Computed values

compound  symmetry  system  theory  remark  result  expt.
Nb4N3  Cmmm, orthorhombic  -  DFT-PBEsol  -  enthalpy of formation -1.16 eV/atom  -
AgCrP2S6  P2/c  -2.4% uniaxial strain along [001]  r²SCAN+rVV10  not the ground state  calculated band-gap energy 1.17 eV  unstrained AgCrP2S6 (P2/c): optical gap 1.32 eV (300 K, absorption onset from transmission and reflection)
C16H10ZnN4O2  P-1, triclinic  -  MACE-MPA-0+D3(BJ) (machine-learned potential)  doubtful: it relaxed to a cell whose proportions differ from the given one's by over 8%  mean atomic volume 10.3 Å³/atom  -
Pb6SiO8  F-43m, cubic  -  SevenNet-0 (machine-learned potential)  -  mean atomic volume 20.6 Å³/atom  -